Calculated properties

rev-vdW-DF2 predicts that Ba2AgAu4Sb3 [P-4m2, no. 115] has a formation enthalpy of -0.54 eV/atom.

PBEsol predicts that BeZn4SeTe4 [Imm2, no. 44] (+1.5% biaxial strain in the (100) plane, other dimensions held) has a lowest q = 0 optical phonon frequency ν_opt (minus sign if imaginary) of 44.48 cm^-1.

PET-OMAD-S (machine-learned potential) gives Si2GeSn [P3m1, no. 156] a lowest q = 0 optical phonon frequency ν_opt (minus sign if imaginary) of 30.41 cm^-1.

r2SCAN predicts that KGaGeS4 [I-4, no. 82] has a mean high-frequency relative permittivity of 4.501, a direction-averaged n(0) of 2.122 and a birefringence Δn (ne − no) of -0.059.

r2SCAN predicts that ZrPtCu2 [P4/mmm] has a computed VBM–CBM gap of 0.00 eV.

PBEsol predicts that Hf2CrN [Immm, no. 71] (on the lattice of Hf2TiN) (remark: without LO-TO splitting) has a highest-frequency Γ mode without LO–TO splitting of 565 cm^-1.

PBEsol gives B7NP6 [I-4m2, no. 119] a computed lowest direct band-gap energy E_dir of 0.402 eV.

r2SCAN gives NaCu2 [Fd-3m, no. 227] a formation enthalpy of 0.13 eV/atom.

HSE06+D3 gives CuAu-ordered CuAlSe2 [P-4m2] (+0.8% uniaxial strain along [110]) a volume per atom of 21.6 Å³/atom. Experimentally, unstrained CuAlSe2 (I-42d) has a volume of 21.54 Å³/atom (diffraction).

r²SCAN+rVV10 predicts that Cd2Hg2SeTe3 [P3m1, no. 156] has a formation enthalpy of -0.34 eV/atom.

HSE06 predicts that BaMg4La [F-43m] has a computed VBM–CBM gap of 0.00 eV.

HSE06+BSE gives K2O [Pnma, no. 62] a BSE refractive index at 589 nm of 1.991.

HSE06 predicts that LiNbO3-type MgTiO3 (-1.5% uniaxial strain along [0001], other dimensions held) has a computed VBM–CBM gap of 5.07 eV. As measured, unstrained MgTiO3 (geikielite, R-3) has a band gap of 3.7 eV.

PET-OMAD-S (machine-learned potential) gives MgCd4S5 [I-4m2, no. 119] a bulk modulus of 59 GPa.

r2SCAN predicts that Ge5Si3 [Cm, no. 8] (+1% biaxial strain in the (010) plane) has an E_strain of 2.557 meV per atom and an average in-plane stress (tensile positive) of 1.863 GPa.

PBEsol+D3(BJ) predicts that CsClF6 [R-3, no. 148] has a volume per atom of 16.5 Å³/atom.

rVV10 gives monoclinic NO2 [P21/c] a volume per atom of 12.8 Å³/atom. Experiment gives NO2 (P21/c) a volume of 13.54 Å³/atom (228 K, diffraction).

r2SCAN predicts that CaSeO4 [I41/a] has a bulk modulus of 89 GPa.

HSE06 gives HgIn2Se4 [P-42m, no. 111] a computed VBM–CBM gap of 1.46 eV. In experiments on HgIn2Se4 (I-4), the band gap is 1.45 eV.

r²SCAN+D4 predicts that CsCaN3O6 [R3] has a static k value of 4.9.

r²SCAN+D4 predicts that CaMgPO4F [C2/c] (+2.25% shear strain between [100] and [010]) has a mean high-frequency relative permittivity of 2.623 and a direction-averaged n(0) of 1.619. As measured, unstrained CaMgPO4F (isokite, C2/c) has a refractive index of 1.594 (at 589 nm, monoclinic).

r2SCAN predicts that Sr4NiAu [P4/mmm, no. 123] has a formation enthalpy of -0.18 eV/atom.

HSE06 gives In2STe2 [Imm2, no. 44] a formation enthalpy of -0.48 eV/atom.

LDA gives HfLuB4 [Pmmm, no. 47] (remark: without LO-TO splitting) a highest-frequency Γ mode without LO–TO splitting of 818 cm^-1.